PBE+D3(BJ) gives In2PI (space group R3m) (at 2 GPa) a hole mass (harmonic mean over directions) of 0.382 m_e.

PBE0 predicts that CoLiF4 (space group I41/amd, tetragonal) has a computed band gap of 4.59 eV.

TPSS predicts that ordered YSc0.5Ga0.5N2 (space group R-3m, rhombohedral) (on the lattice of Y2ScInN4) has a computed band gap of 0.69 eV.

PBEsol gives kyanite (Al2SiO5) (at 1.5 GPa) a hole mass (harmonic mean over directions) of 2.350 m_e.

MACE-MPA-0 (machine-learned potential) gives NbLiO2 (space group P63/mmc, hexagonal) (-0.5% biaxial strain in the (0001) plane) an energy relative to the unstrained cell of 0.790 meV/atom and a mean in-plane stress, positive in tension of -2.455 GPa.

HSE06 predicts that a 2D form of GeBi2Se2Te2 (remark: doubtful: the step to a band edge, which was taken from another method's bands, may not hold here) has a computed band gap of 0.32 eV.

r2SCAN predicts that a 2D form of GaTe has a mean distance to the nearest neighbour of 2.552 Å, a height between the outermost atoms of 4.948 Å, a lattice constant a of 4.080 Å and a mean distance from the Te site to its 3 nearest neighbours of 2.670 Å.

r2SCAN predicts that Mo3HfN4 (space group P-3m1, trigonal) (-4.5% biaxial strain in the (0001) plane, other dimensions held) has a density of states within about 0.2 eV of the Fermi level of 0.310 states/eV per atom, an energy relative to the unstrained cell of 109.1 meV/atom and a mean in-plane stress, positive in tension of -41.03 GPa.

r2SCAN gives Hg3Cd2ZnS3Te3 (space group Cm, monoclinic) a shortest distance from Te to its first shell of neighbours of 2.615 Å and a longest distance from Te to its first shell of neighbours of 2.829 Å.

PBEsol predicts that Ti2Pb3S7 (space group I4/mmm, tetragonal) (on the lattice of Pb3Zr2S7) has a density of states within about 0.4 eV of the Fermi level of 0.234 states/eV per atom.

PBE predicts that Zn2MgO3 (space group Cmc21, orthorhombic) (+1.6% uniaxial strain along [010]) has a longest distance from Mg to its first shell of neighbours of 1.998 Å and a mean transverse strain of -0.549 %.

SCAN gives HfTi3O8 (space group C222) (+2.25% uniaxial strain along [100], other dimensions held) (remark: doubtful) a hole mass (harmonic mean over directions) of 2.296 m_e.

MACE-MPA-0 (machine-learned potential) gives YLuTa2O8 (space group P2) (remark: without LO-TO splitting) a highest zone-center phonon frequency of 783 cm-1.

MS2 predicts that a 2D form of BiCoSbTe4 has a computed band gap of 0.00 eV.

r2SCAN predicts that nickeline (NiAs) (space group P63/mmc) (started as P63/mmc) has a density of states within about 0.2 eV of the Fermi level of 0.485 states/eV per atom and a mean Fermi velocity of 5.999 10⁵ m/s.

r2SCAN gives ZrAl2SrO6 (space group P4/mmm, tetragonal) (at 2 GPa) a mean electron effective mass of 0.64 m_e.

PET-OMat-S (machine-learned potential) predicts that PbSi4C5 (space group R3m, rhombohedral) has a shear modulus (Hill average) of 132.6 GPa, a Young's modulus (Hill average) of 315.2 GPa, an elastic constant C11 of 366.1 GPa, an elastic constant C12 of 67.90 GPa, an elastic constant C13 of 55.98 GPa and an elastic constant C33 of 430.5 GPa.

SCAN predicts that GaAuSe2 (space group R3m, rhombohedral) has a density of states within about 0.2 eV of the Fermi level of 0.216 states/eV per atom and a mean Fermi velocity of 3.767 10⁵ m/s.

PBE predicts that AgBaAs (space group P63/mmc, hexagonal) (+1.5% uniaxial strain along [0001]) has a volume of 28.8 Å³/atom. Experiment gives unstrained AgBaAs (P63/mmc) a volume of 27.32 Å³/atom (diffraction).

r2SCAN predicts that Pt3ZnO6 (space group Cmmm) has a lattice constant a of 7.125 Å, a lattice constant b of 9.959 Å, a lattice constant c of 3.183 Å, a density of 10.98 g/cm³, a mean distance to the nearest neighbour of 2.016 Å and a shortest distance from O to its first shell of neighbours of 1.970 Å.

PBEsol gives CaF2 (space group Fm-3m) a lattice constant a of 5.426 Å, a density of 3.245 g/cm³, a mean distance to the nearest neighbour of 2.350 Å, a shortest distance from F to its first shell of neighbours of 2.350 Å and a longest distance from F to its first shell of neighbours of 2.350 Å. Measurements on it find a = 5.46 Å (host lattice for dilute Eu2+ doping) and a density of 3190 kg/m³ (fluorite, 298 K).

rev-vdW-DF2 predicts that Ge2Si (space group Imma, orthorhombic) (+0.75% shear strain between [001] and [100]) (remark: doubtful) has a mean electron effective mass of 0.12 m_e.

PET-OMat-S+D3(BJ) (machine-learned potential) gives rutile ZnF2 (space group P42/mnm) a lowest optical phonon at the zone centre (negative if imaginary) of -34.52 cm⁻¹.

PBE predicts that In7P6As (space group Imm2) (-0.5% uniaxial strain along [001]) has an energy relative to the unstrained cell of 0.138 meV/atom and a uniaxial stress, positive in tension of -0.297 GPa.

ADP (force field) predicts that Cu (space group Fm-3m, cubic) has a longitudinal speed of sound in a polycrystal of 4.773 km/s, a transverse speed of sound in a polycrystal of 2.315 km/s and an elastic Debye temperature of 340.1 K. As measured, it has a longitudinal speed of sound of 4760 m/s (298 K, annealed), a transverse speed of sound of 2325 m/s (293 K) and a Debye temperature of 343 K (fcc).

PET-OMAD-S (machine-learned potential) predicts that SiGe (space group P63/mmc) has an energy relative to the I-4m2 structure of 57.00 meV/atom.

HSE06@PBE gives Y3Si6N11 (space group P4bm, tetragonal) a computed smallest direct gap of 4.499 eV.

PBEsol gives Sr2KAsBr2 (space group P-6m2, hexagonal) a formation energy of -1.62 eV/atom.

PBE+U gives Ba2MnCoO6 (space group P4/mmm) a net magnetic moment of 0.68 μB/atom.

PBEsol gives Ge2ZrNbO6 (space group Pmm2, orthorhombic) a density of states within about 0.2 eV of the Fermi level of 0.223 states/eV per atom.

MACE-MPA-0 (machine-learned potential) gives LiInS (space group P4/mmm, tetragonal) (remark: without LO-TO splitting) a highest zone-center phonon frequency of 299 cm-1.

PBE+D3(BJ) gives ordered In0.25Ga0.75Te0.375Se0.625 (space group P3m1, trigonal) a computed smallest direct gap of 0.348 eV.